## Fe5Ni in Cmmm, +1% uniaxial strain along [100]
r2SCAN results
magnetic moment: 2.28 μB/atom

## tetragonal RuFe2Pd in P4/mmm, tetragonal, -2.4% uniaxial strain along [100]
PBEsol results
remark: doubtful
magnetic moment: 0.00 μB/atom

## VPBr, two-dimensional (2D) nanosheet, +1% biaxial strain in its plane
r2SCAN results
remark: doubtful
magnetic moment: 0.20 μB/atom

## cubic CaRuO3 in Pm-3m
PBEsol results
magnetic moment: 0.31 μB/atom

## tetragonal Mn6InSnC2 in P4/mmm, tetragonal
WC results
magnetic moment: 0.72 μB/atom

## MnFePd6 in P4/mmm
PBEsol results
magnetic moment: 1.10 μB/atom

## monoclinic VSnSe4 in P2/m, monoclinic, -3% uniaxial strain along [010]
rVV10 results
magnetic moment: 0.00 μB/atom

## tetragonal Ni3Co4 in I4/mmm, tetragonal
PBEsol results
magnetic moment: 1.19 μB/atom

## monoclinic TaTiV2O8 in Cm, monoclinic, -2% biaxial strain in the (001) plane
PBEsol results
magnetic moment: 0.25 μB/atom

## monoclinic K2NiVF8 in P2/c, monoclinic
PBE+U results
magnetic moment: 0.25 μB/atom

## tetragonal GdFe4Al8 in I4/mmm, tetragonal, -0.8% biaxial strain in the (001) plane
PBEsol results
magnetic moment: 0.93 μB/atom

## monoclinic MnFeP2 in Cm, monoclinic
PBE results
magnetic moment: 0.13 μB/atom

## monoclinic Co2Ag3Cu in P2/m, monoclinic, at 3 GPa
PBEsol results
magnetic moment: 0.55 μB/atom

## MnPtNi6 in Fm-3m
PBEsol results
magnetic moment: 0.94 μB/atom

## tetragonal MgFeO2 in P4/mmm, tetragonal
PBEsol results
magnetic moment: 0.72 μB/atom

## BeCo in Pm-3m
r2SCAN results
magnetic moment: 0.24 μB/atom

## tetragonal Sr2FeTaO6 in P4/mmm, tetragonal, +1.5% uniaxial strain along [100]
PBEsol results
magnetic moment: 0.36 μB/atom

## trigonal FeAl2F9 in P-3m1, trigonal, +1% biaxial strain in the (0001) plane
PBE results
magnetic moment: 0.42 μB/atom

## rhombohedral CoMn3O7 in R-3, rhombohedral
r2SCAN results
magnetic moment: 0.55 μB/atom

## orthorhombic Na2VO3 in Cmc21, orthorhombic
PBE results
magnetic moment: 0.17 μB/atom

## hexagonal ReSSe in P-6m2, hexagonal, on the lattice of WSSe
PBE results
magnetic moment: 0.02 μB/atom

## orthorhombic PdNi2 in Immm, orthorhombic, spins ferromagnetic
WC results
magnetic moment: 0.58 μB/atom

## orthorhombic manganese disulfide (MnS2) in Pnnm, orthorhombic, +0.75% uniaxial strain along [100]
PBEsol results
magnetic moment: 0.00 μB/atom

## Mn3Fe3Sn2 in P-6m2
PBEsol results
magnetic moment: 1.38 μB/atom

## monoclinic Hf2VS6 in C2/m, monoclinic, +3.6% biaxial strain in the (010) plane, other dimensions held
PBE+D3(BJ) results
magnetic moment: 0.11 μB/atom

## Fe5Pt2Ni3 in P2/m, at 8 GPa
PBEsol results
magnetic moment: 1.56 μB/atom

## monoclinic sodium ferrite (NaFeO2) in C2/m, monoclinic, -2% biaxial strain in the (001) plane
PBEsol+U results
magnetic moment: 0.00 μB/atom
lab value: unstrained NaFeO2 (R-3m): saturation moment per atom = 1.25 μB (in a saturating field, pulsed-field magnetization to 25 T)

## Sr2RhO4 in I4/mmm, at 15 GPa
PBEsol results
magnetic moment: 0.03 μB/atom

## trigonal VSnS3Se in P3m1, trigonal, -3.6% uniaxial strain along [1-100], other dimensions held
PBE+D3(BJ) results
magnetic moment: 0.18 μB/atom

## CoPtNi in Imm2, -0.75% uniaxial strain along [100]
PBEsol results
magnetic moment: 0.94 μB/atom

## Co3Sn2 in R-3m, +1.5% biaxial strain in the (0001) plane
PBE results
magnetic moment: 0.27 μB/atom

## tetragonal ZrVN2 in P4/mmm, tetragonal, at 2.5 GPa
PBEsol results
magnetic moment: 0.20 μB/atom